Simulation summary

SrNi2Ge2(100) slab (space group I4/mmm), 12.4 Å film by LDA → density of states within about 0.2 eV of the Fermi level 0.635 states/eV per atom
CoNiGe2 (space group Pmc21), (010) surface, 17.9 Å film by LDA → surface energy 2.32 J/m2
Mg3Zn3Al4N8 (space group C2) by r2SCAN → mean distance from Mg to its 6 nearest neighbours 2.359 Å, mean distance from Zn to its 6 nearest neighbours 2.271 Å
ordered Si2.5Ge0.5N4 (space group Pm), substitutional O impurity at the N site (O_N) (site 5 of 8), 1 in 16 by mBJ → computed widest gap near the Fermi level 4.573 eV, computed gap between filled and empty levels 0.000 eV
MgCuSn (space group F-43m), (110) surface, 6.5 Å film by LDA (remark: doubtful) → density of states within about 0.2 eV of the Fermi level 0.415 states/eV per atom
rock-salt magnesium sulfide by PET-OMat-S (machine-learned potential) → volume 17.8 Å³/atom [experiment: volume 17.61 Å³/atom (diffraction)]
gallium antimonide-I(110) slab, 8.6 Å film by SevenNet-0+D3(BJ) (machine-learned potential) → surface energy 0.58 J/m2
calcium fluoride (CaF2) (space group Fm-3m), neutral H interstitial (H_i), 24-atom cell, Ca-rich by SevenNet-0+D3(BJ) (machine-learned potential) → formation energy 2.34 eV
silicon carbide (SiC) (space group I4/mmm), substitutional B impurity at the C site (B_C), under +2% of biaxial strain in the (001) plane, 1 in 16 by PET-MAD-S 1.6 (machine-learned potential) → substitution energy 0.90 eV
zinc-blende gallium phosphide(110) slab, 9.7 Å film by HSE06@PBE → computed band gap 1.65 eV [experiment: bulk GaP (zincblende, F-43m): band gap 2.25 eV (indirect)]
Nb2Cr2CN(110) slab (space group P4mm), 8.6 Å film by PBEsol (remark: doubtful) → work function 4.20 eV
MnP-type nickel germanide(100) slab, 8.0 Å film by r2SCAN → surface energy 1.95 J/m2
ordered W0.5Mo0.5S2 (space group P-6m2), neutral Mo on the S site (Mo_S) (next to 3 Mo), 24-atom cell by B3LYP → computed widest gap near the Fermi level 1.472 eV, computed gap between filled and empty levels 1.472 eV, net spin moment of the cell 2 μB, largest spin moment on one atom 2.025 μB [experiment: undoped W0.5Mo0.5S2 (alloy, P63/mmc): band gap 1.4 eV (photoluminescence at ambient conditions)]
Y2Sc3N5 (space group Immm), (010) surface, 7.0 Å film by PET-OMat-S (machine-learned potential) → surface energy 1.05 J/m2
Hf2N2O(001) slab (space group C2/c), 7.2 Å film by PBE0@PBE → computed smallest direct gap 5.000 eV
Ga2AlP3 (space group I-4m2) by r2SCAN (remark: doubtful: it includes the strain energy of another functional's geometry) → formation energy -0.59 eV/atom
Pt2SSe2Te (space group P3m1), sheet, 2 layers by LDA → computed band gap 0.00 eV
ordered Hf0.25Ti0.75Si (space group Pm) by PBEsol → density of states within about 0.4 eV of the Fermi level 0.379 states/eV per atom
KLaTi2O6 (space group Amm2), neutral vacancy on the Ti sublattice (V_Ti), 30-atom cell, from the pure elements by SevenNet-0+D3(BJ) (machine-learned potential) → formation energy 14.28 eV
LiCd5Ag6Sn4 (space group Fmm2) by PET-MAD-S 1.6 (machine-learned potential) (remark: doubtful: it relaxed to a cell whose proportions differ from the given one's by over 8%) → shear modulus (Hill average) 13.95 GPa, Young's modulus (Hill average) 38.86 GPa, highest zone-centre vibration of the computed cell 271.9 cm⁻¹
In3GaAlAs5(11-20) slab (space group R3m), 6.3 Å film by TPSS → electron affinity 4.61 eV
Mg3ZnGe4O12 (space group C2) by SevenNet-l3i5 (machine-learned potential) → transverse speed of sound in a polycrystal 3.621 km/s, elastic Debye temperature 533.4 K
sodium thioarsenate (Na3AsS4) (space group P-421c), (001) facet, 18.0 Å film by PBEsol → computed smallest direct gap 1.603 eV
MoFeP (space group Pnma) by PBEsol → formation energy -0.72 eV/atom
Sb2SeTe2 (space group R3m), neutral vacancy on the Te sublattice (V_Te) (3-fold site), 35-atom cell, from the pure elements by PBEsol+D3(BJ) (remark: doubtful: it includes the strain energy of another functional's geometry) → formation energy 1.87 eV
Zr2Au (space group I4/mmm), (100) surface, 8.3 Å film by PET-OMAD-S (machine-learned potential) → surface energy 1.89 J/m2
SrCdSnH2(11-20) slab (space group P3m1), 14.2 Å film by PBEsol → computed band gap 0.24 eV
ordered CdS0.5Se0.5(100) slab (space group Pmn21), 4.2 Å film by r2SCAN → mean distance to the nearest neighbour 2.500 Å, distance between the film's outermost nuclei 2.722 Å, shortest distance between two atoms 2.465 Å
zinc-blende indium nitride(110) slab, 14.1 Å film by PBE → electron affinity 4.65 eV [experiment: InN (P63mc): electron affinity 5.8 eV]
CsRbCd2Br6 (space group Fm-3m) by PET-OMat-S (machine-learned potential) → bulk modulus 25 GPa
zircon-type LuVO4 (space group I41/amd), neutral V vacancy, 36-atom cell, from the pure elements by r2SCAN+D3(BJ) (remark: doubtful: it includes the strain energy of another functional's geometry) → formation energy 17.37 eV
Sn2S3Se (space group Pmc21), sheet, 2 layers by PBE+D3(BJ) (remark: doubtful) → electron affinity 5.22 eV